DFT results

Formula & Space group & Case & Method & Cell volume per atom [Å3/atom] & experiment \\
\hline
SnCl4 & C2/c & at 3 GPa & PET-MAD-S 1.6+D3(BJ) (machine-learned potential) & 24.8 & - \\
SrCaBi2O6 & R3 & -0.75% biaxial strain in the (10-10) plane & DFT-r2SCAN & 15.1 & - \\
rhombohedral Na$_{2}$SnGeCl$_{6}$ & R3 & - & mBEEF & 30.9 & - \\
SrCa2O3 & P-3m1 & at 2 GPa & rigid-ion Morse (force field) & 14.4 & - \\
cubic Zr-Cd-Zn compound ZrCdZn$_{2}$ & F$\bar{4}$3m & - & DFT-PBEsol & 17.4 & - \\
GaTe & Fmm2 & - & optPBE-vdW & 32.7 & GaTe (C2/m): volume 29.94 Å³/atom (diffraction) \\
rhombohedral Ba$_{3}$SnS$_{4}$O & R3m & - & DFT-r2SCAN & 30.6 & - \\
NbSiBi & P4/nmm & - & DFT-HSE06 & 19.2 & - \\